1. GaS (Pnnm), selenium incorporated on the sulfur sublattice, substitution level 1/16: RS-DDH computed widest gap near the Fermi level 2.801 eV, computed gap between filled and empty levels 2.801 eV [experiment: undoped GaS (P63/mmc): band gap = 2.5 eV]
2. TiGeO4 (Cmmm): DSH computed widest gap near the Fermi level 3.904 eV, computed gap between filled and empty levels 3.904 eV
3. Mn2InTaO6 (R3): AK13 computed widest gap near the Fermi level 2.566 eV, computed gap between filled and empty levels 2.566 eV
4. MgTe2 (Pnnm), Li substituting for Mg, 1 in 16: HSE06 computed widest gap near the Fermi level 1.276 eV, computed gap between filled and empty levels 0.000 eV
5. Ag2NaAsO4 (I-42m), bismuth incorporated on the arsenic sublattice, substitution level 1/4: HSE06 computed widest gap near the Fermi level 1.637 eV, computed gap between filled and empty levels 1.637 eV
6. α-PbO2 (Pbcn), carbon incorporated on the lead sublattice, substitution level 1/8: HSE06 (remark: doubtful) computed widest gap near the Fermi level 0.646 eV [experiment: undoped PbO2 (β, P42/mnm): optical gap = 1.7 eV]
7. cubic CdTe: HSE06 computed widest gap near the Fermi level 1.561 eV, computed gap between filled and empty levels 1.561 eV [experiment: band gap = 1.5 eV (zinc blende)]
8. chalcopyrite CdGeAs2: mBJ computed widest gap near the Fermi level 0.565 eV, computed gap between filled and empty levels 0.565 eV [experiment: band gap = 0.53 eV (0 K)]
9. HfGe2SiO8 (Pm): mTASK computed widest gap near the Fermi level 3.478 eV, computed gap between filled and empty levels 3.478 eV
10. Ba4SSe3 (R-3m), neutral Se vacancy (site 2 of 2), 32-atom cell: HSE06 (remark: doubtful: the moment doesn't fit the electron count, so bands are partly filled on this k-mesh) computed widest gap near the Fermi level 1.844 eV, computed gap between filled and empty levels 0.000 eV, net spin moment of the cell 0.750 μB, largest spin moment on one atom 0.010 μB
11. Al2Cs2As2O9 (P-1): PBE0-1/3 computed widest gap near the Fermi level 7.527 eV, computed gap between filled and empty levels 7.527 eV
12. H2Cd2O3, isolated sheet: GW (G0W0 from r2SCAN) computed widest gap near the Fermi level 2.902 eV, computed gap between filled and empty levels 2.902 eV
13. U2CaSrO8 (P2/m), neutral uranium vacancy (site 1 of 2), supercell size: 24 atoms: PBEsol computed widest gap near the Fermi level 1.158 eV, computed gap between filled and empty levels 0.424 eV
14. InTlK2O4 (P2/m), neutral oxygen vacancy (next to 2 In and 1 Tl), supercell size: 32 atoms: MVS computed widest gap near the Fermi level 1.869 eV, computed gap between filled and empty levels 1.869 eV
15. SrH4O2I2 (C2/m), neutral interstitial oxygen, supercell size: 27 atoms: HSE06 computed widest gap near the Fermi level 4.183 eV, computed gap between filled and empty levels 4.183 eV
16. Ga3In4N7 (Cm): HSE06 computed widest gap near the Fermi level 1.042 eV, computed gap between filled and empty levels 1.042 eV
17. Ga3In4BP8 (P2): TASK computed widest gap near the Fermi level 1.510 eV, computed gap between filled and empty levels 1.510 eV
18. Cd7SSe2Te4 (Cm), indium incorporated on the cadmium sublattice (site 4 of 7), substitution level 1/14: r2SCAN+rVV10 computed widest gap near the Fermi level 0.537 eV, computed gap between filled and empty levels 0.000 eV
19. CsNbCl6 (R-3m), Ta substituting for Nb, 1 in 4: HSE06 computed widest gap near the Fermi level 3.252 eV, computed gap between filled and empty levels 3.252 eV
20. ordered Ga0.4Al0.6N (I4/mmm): LAK computed widest gap near the Fermi level 3.045 eV, computed gap between filled and empty levels 3.045 eV [experiment: Ga0.4Al0.6N (alloy, wurtzite, P63mc): band gap = 4.72 eV (film, 295 K, optical transmission)]
21. Zn2CdTe3 (P3m1): AM05 computed widest gap near the Fermi level 0.751 eV, computed gap between filled and empty levels 0.751 eV
22. Sn2ZnCdAs4 (I-4), aluminum incorporated on the zinc sublattice, substitution level 1/5: HSE06 computed widest gap near the Fermi level 0.410 eV, computed gap between filled and empty levels 0.000 eV
23. Al3Ga2InAs6 (R3), silicon incorporated on the arsenic sublattice (site 2 of 4), substitution level 1/24: SG4 computed widest gap near the Fermi level 0.738 eV, computed gap between filled and empty levels 0.000 eV
24. Zn7S6Se (R3m): r²SCAN computed widest gap near the Fermi level 2.190 eV, computed gap between filled and empty levels 2.190 eV
25. ordered In0.1Al0.9Sb (P1): LDA computed widest gap near the Fermi level 0.999 eV, computed gap between filled and empty levels 0.999 eV
26. 6H-TiBaO3, chromium incorporated on the titanium sublattice (site 1 of 2), substitution level 1/6: HSE06 (remark: doubtful) computed widest gap near the Fermi level 1.618 eV [experiment: TiBaO3 (P4mm): band gap = 3.3 eV (n-type)]
27. SnPb3SSe3 (Amm2), neutral selenium vacancy (next to 4 Pb and 2 Sn), supercell size: 32 atoms: LAK computed widest gap near the Fermi level 0.544 eV, computed gap between filled and empty levels 0.544 eV
28. Al2Zn3Se6 (R3), tin incorporated on the aluminum sublattice (site 1 of 2), substitution level 1/8: BEEF-vdW (remark: doubtful) computed widest gap near the Fermi level 0.731 eV
29. IrAsTe (P213), Se substituting for As, 1 in 8: HSE06 computed widest gap near the Fermi level 1.134 eV, computed gap between filled and empty levels 0.000 eV
30. BaLaNO (R3m): N12-SX computed widest gap near the Fermi level 1.921 eV, computed gap between filled and empty levels 1.921 eV
31. AlGa3P2As2 (P-4m2), zinc incorporated on the aluminum sublattice, substitution level 1/4: PBEsol+D3(BJ) computed widest gap near the Fermi level 1.226 eV, computed gap between filled and empty levels 0.000 eV
32. Tl2GeSe3 (P-1): HSE06 computed widest gap near the Fermi level 1.887 eV, computed gap between filled and empty levels 1.887 eV [experiment: band gap = 1.7 eV (triclinic)]